DFT results

Crystal & Symmetry & System & Theory & Volume [Å^3/atom] & observed \\
\hline
trigonal Mg2 O3 Zn1 & P3m1 & P3m1 order with 33% unlike pairs & rigid-ion Morse (force field) & 11.9 & - \\
R8 Ge & R-3 & +1% biaxial strain in the (0001) plane & Tersoff (force field) & 21.9 & unstrained Ge (Fd-3m): volume = 22.64 Å³/atom (298 K, diffraction) \\
Bi2S3 & R-3m & +1% uniaxial strain along [11-20] & PBE+D3(BJ) & 25.5 & unstrained Bi2S3 (Pnma): volume = 25.36 Å³/atom (diffraction) \\
ferroelectric LiNbO3 & R3c & -1% biaxial strain in the (10-10) plane & GGA-PBEsol & 10.4 & unstrained LiNbO3 (R3c): volume = 10.62 Å³/atom (diffraction) \\
trigonal C2 N1 Ta3 V3 & P3 & - & r²SCAN & 12.2 & - \\
Cd4HfSnO8 & P2/m & - & r²SCAN & 12.9 & - \\
monoclinic Cu2 F7 Mn1 Tl1 & C2/c & - & PBE+U & 14.8 & - \\
simple cubic Bi & - & - & revPBE & 35.9 & Bi (R-3m): volume = 35.39 Å³/atom (diffraction) \\
alpha-quartz GeO2 & P3221 & - & SevenNet-l3i5 (machine-learned potential) & 14.4 & volume = 13.53 Å³/atom (diffraction) \\
monoclinic Ge1 Si9 & Cm & - & SevenNet-l3i5 (machine-learned potential) & 20.7 & - \\
rhombohedral O6 Pb2 Ti1 Zr1 & R3m & - & r²SCAN & 13.5 & - \\
tetragonal Nb1 O6 Pb2 Zr1 & P4/mmm & -1.2% uniaxial strain along [100] & GGA-PBEsol & 13.7 & - \\
ZrPCl & P3m1 & -2.4% biaxial strain in the (0001) plane & r2SCAN+rVV10 & 23.0 & - \\
cubic LaAlO3 & Pm-3m & +1.5% biaxial strain in the (001) plane & BLYP+D4 & 11.2 & unstrained LaAlO3 (Pm-3m): volume = 11.11 Å³/atom (diffraction) \\
rhombohedral Co1 Mn1 Nb2 Sb2 & R3m & - & SevenNet-0 (machine-learned potential) & 17.9 & - \\
AgSn2 & I4/mmm & - & PET-OMat-S (machine-learned potential) & 24.3 & - \\